Computed values

We ran GFN1-xTB (tight binding) on ordered InP₀.₅As₀.₅ (space group P3m1, No. 156) and found that its elastic stiffness c44 is 14.91 GPa, its Poisson's ratio from the Hill-averaged bulk and shear moduli is 0.359, its theoretical Vickers hardness (Hv, empirical model) is 2.840 GPa, its longitudinal acoustic velocity (polycrystalline average) is 4.093 km s⁻¹, its vt (polycrystal) is 1.918 km s⁻¹ and its elastic Debye temperature θD is 213.6 K. We ran rSCAN on BaAlGa (space group P-6m2, No. 187) and found that its density of states within about 0.2 eV of the Fermi energy is 0.600 states/eV per atom and its ⟨vF⟩ is 3.402 10⁵ m/s. We ran PBEsol+U on Cu₃In₂GaO₆ (space group P-3m1, No. 164) (remark: without LO-TO splitting) and found that its highest phonon wavenumber at q = 0 (without LO–TO splitting) is 719 cm^-1. We ran DFT-HSE06 on ScAlBi2 (space group R3m) and found that its calculated bandgap energy is 0.77 eV. When Y₂InN₃ (space group I4/mmm, No. 139) (at the lattice parameters of Sc₂InN₃) is calculated with DFT-PBE, the average distance from each atom to its closest neighbor is 2.273 angstrom and the average nearest-neighbor distance at the 6-coordinate Y site is 2.288 angstrom. We ran TPSS on VSiC2 (space group P3m1) (on the lattice of WSiC2) and found that its density of states within about 0.2 eV of the Fermi energy is 0.295 states/eV per atom. We ran DFT-PBE on NiAs₂O₆ (space group P-31m, No. 162) and found that its unit-cell edge length a is 4.851 angstrom, its unit-cell edge length c is 4.482 angstrom, its density is 5.536 g/cm^3 and its average distance from each atom to its closest neighbor is 1.893 angstrom. As measured, it has a = 4.758, c = 4.435 Å (neutron powder diffraction). We ran DFT-PBE on Ga₆AlN₇ (space group C2/m, No. 12) (+1% (100) biaxial strain) and found that its atomic volume is 9.7 Å3/atom. When GaAlO₃ (space group R-3, No. 148) (-0.8% (0001) biaxial strain) is calculated with PBEsol+D3, the strain energy per atom is 1.817 meV/atom and the average in-plane normal stress (+ tensile, − compressive) is -4.036 GPa. We ran DFT-PBE on ZrTiNbN₃ (space group I4mm, No. 107) (-1% (001) biaxial strain) and found that its atomic volume is 10.8 Å3/atom. When LaAlO3 (space group Imma) (at 8 GPa) is calculated with DFT-PBEsol, the calculated minimum vertical band gap is 3.725 eV. When LaAlO3 (perovskite, R-3c) at ambient pressure is measured, the band gap is 5.6 eV. We ran DFT-PBE on delta-NiIn (space group Pm-3m) and found that its formation energy per atom is -0.10 eV atom⁻¹. Measurements on NiIn (P6/mmm) find a formation enthalpy of -47.3 kJ/mol, or -0.245 eV per atom (at 298 K). When PtIr₃GeSi₃ (space group Pm, No. 6) is calculated with DFT (LDA), the density of states at the Fermi energy is 0.240 states/eV per atom. When ordered Ga₀.₅Al₀.₅Sb (space group P3m1, No. 156) (ε_[1-100] = +0.5%, uniaxial) is calculated with DFT (LDA), the min. optical phonon freq. at Γ (imag. as negative) is 40.96 cm^-1. When ordered Cd₀.₅Zn₀.₅Se (space group P3m1, No. 156) (2 GPa) is calculated with DFT-r2SCAN, the min. optical phonon freq. at Γ (imag. as negative) is 38.57 cm^-1. When GeBiGa3Te7 (space group P3m1) is calculated with rVV10, the min. optical phonon freq. at Γ (imag. as negative) is -63.95 cm^-1.